DFT results

Ca₁₂Al₁₄O₃₃ in I4̄, No. 82
functional: PET-OMAD, harmonic, on a structure that the potential relaxed and DFT didn't
remark: without LO-TO splitting
highest-frequency Γ mode without LO–TO splitting: 904 cm^-1

CdCl₂ in R3̄m, No. 166
functional: HSEsol
remark: without LO-TO splitting
highest-frequency Γ mode without LO–TO splitting: 224 cm^-1

CoTiO₃ in R3̄, No. 148
functional: vdW-DF2
remark: without LO-TO splitting
highest-frequency Γ mode without LO–TO splitting: 624 cm^-1
experiment: highest zone-centre phonon 695 cm⁻¹ (powder, Raman spectroscopy)

1T-PtS₂
functional: rVV10
remark: without LO-TO splitting
highest-frequency Γ mode without LO–TO splitting: 319 cm^-1
experiment: PtS2 (P-3m1): highest zone-centre phonon 343 cm⁻¹ (film, Raman)

cadmoselite (CdSe)
functional: HSE06+D3
remark: without LO-TO splitting
highest-frequency Γ mode without LO–TO splitting: 197 cm^-1

ilmenite NiTiO3 in R-3
functional: optB86b-vdW
remark: without LO-TO splitting
highest-frequency Γ mode without LO–TO splitting: 656 cm^-1
experiment: highest zone-centre phonon 705 cm⁻¹ (powder, Raman spectroscopy)

B1 NaBr
functional: optB86b-vdW
remark: without LO-TO splitting
highest-frequency Γ mode without LO–TO splitting: 142 cm^-1
experiment: NaBr (Fm-3m): highest zone-centre phonon 135 cm⁻¹ (film, far-infrared transmission)

Ta₃N₅ in Cmcm, No. 63
functional: GGA-PBEsol
remark: without LO-TO splitting
highest-frequency Γ mode without LO–TO splitting: 884 cm^-1
experiment: Ta3N5 (orthorhombic Ta3N5, Cmcm): highest zone-centre phonon 910 cm⁻¹ (film, 300 K, Raman spectroscopy)